Calculated properties

Within r²SCAN, LaBiFe2O6 (R32, #155) is found to have a total magnetic moment per atom of 0.86 μB/atom.
Si3N2P2 (P21/m, #11) was studied in LDA, where its calculated band-gap energy equals 0.00 eV.
Within LDA, YTaO2S2 (R-3m, #166) (remark: doubtful) is found to have a DOS within ~0.2 eV of EF of 0.117 states/eV per atom.
Within GGA-PBE, In2Ga3AlN6 (Cm, #8) is found to have a V/N of 13.0 A^3/atom.
A sheet of InGaO2 was studied in PBE0@PBE (remark: doubtful), where its IP equals 8.33 eV.
ordered InP0.5As0.5 (P-4m2, #115) was studied in PBE+D3(BJ), where its V/N equals 27.2 A^3/atom.
Ga4NSb3 (Amm2) was studied in GGA-PBE, where its DOS within ~0.2 eV of EF equals 0.272 states/eV per atom.
ZrSiC2 (R3m, #160) (biaxially strained by +4.5% in the (0001) plane, cell otherwise fixed) was studied in PET-OMat-S (machine-learned potential), where its lowest q = 0 optical phonon frequency ν_opt (minus sign if imaginary) equals 153.8 cm⁻¹.
Within LDA, ScY2AlN4 (P-42m, #111) is found to have a ΔHf of -1.63 eV atom⁻¹.
Ti3VO8 (P-4m2) (+1.6% uniaxial strain along [001]) was studied in GGA-PBE, where its length of lattice vector a equals 3.770 angstrom, its unit cell dimension c equals 9.785 angstrom, its mass density equals 3.851 g/cc, its average nearest-neighbor distance equals 1.935 angstrom, its distance from titanium to the closest atom in its first coordination shell equals 1.938 angstrom and its maximum first-shell bond length around titanium equals 2.038 angstrom.
HfTi2W3N6 (P3m1, #156) was studied in RPBE, where its DOS within ~0.4 eV of EF equals 0.394 states/eV per atom.
Sr3Fe4Ni2Ge6 (Immm, #71) was studied in GGA-PBE, where its ΔHf equals -0.35 eV atom⁻¹.
InAuO (Cmme, #67) was studied in MACE-MPA-0 (machine-learned potential), where its V/N equals 21.6 A^3/atom.
SnHf3O8 (P3m1, #156) ((0001) in-plane biaxial strain of +0.8%) was studied in LDA, where its V/N equals 29.2 A^3/atom.
Experiment gives SnTe (Fm-3m) a shear modulus of 20.8 GPa (isotropic average of measured elastic constants), a Young's modulus of 51.2 GPa (ultrasonic pulse echo), a C11 of 112.5 GPa (298 K), a C12 of 7.5 GPa (298 K) and a C44 of 11.72 GPa (298 K). rock-salt tin(II) telluride was studied in optB88-vdW, where its modulus of rigidity (Hill average) equals 25.88 GPa, its E_VRH equals 63.45 GPa, its C11 equals 112.2 GPa, its C12 equals 1.81 GPa and its C44 equals 14.73 GPa.
Ru2SnSeS2 (Pc, #7) (+2% uniaxial strain parallel to [010]) was studied in GGA-PBEsol, where its V/N equals 17.6 A^3/atom.